DFT results

1. 2H-GaAs, uniaxial strain ∥ [1-100]: -0.8%: Tersoff (force field) volume 22 A^3/atom [observed: unstrained GaAs (F-43m): volume 22.59 Å³/atom (diffraction)]
2. SnPbSeTe [P4/mmm]: PBE volume 32 A^3/atom
3. HfTiV2O8 [P2], external pressure of 3 GPa: PBEsol volume 11 A^3/atom
4. SiO2 [P1], (001)-plane biaxial strain: +2%: PBEsol volume 18 A^3/atom [observed: unstrained SiO2 (P1): volume 14.74 Å³/atom (diffraction)]